Simulation summary

DFT (PBEsol) predicts that Sr2OBr2 [Cmmm] (on the lattice of Sr2OCl2) has a me* of 0.53 m0. DFT (LDA) gives Pb2LaNbO6 [Fm-3m] a me* of 0.28 m0. DFT (PBEsol) predicts that cadmoindite (In2CdS4) has a me* of 0.11 m0. Experimentally, it has an electron mass of 0.19 m_e (single crystal, density-of-states mass from Seebeck and Hall measurements). LAK predicts that HfSnSi2O8 [P3] (at 4 GPa) has a me* of 0.72 m0. DFT (PBE) predicts that BaHF [No. 216] has a me* of 1.59 m0. DFT (PBEsol) predicts that rhombohedral TiBaO3 (remark: doubtful) has a me* of 0.92 m0. Experiment gives TiBaO3 (P4mm) an electron mass of 6.5 m_e (n-type). GFN1-xTB (tight binding) gives ordered W0.5Mo0.5Se2 [No. 187] (biaxially strained by +1.6% in the (0001) plane) a me* of 0.96 m0. optB88-vdW gives ordered Ge0.5Si0.5C [No. 160] a me* of 0.32 m0.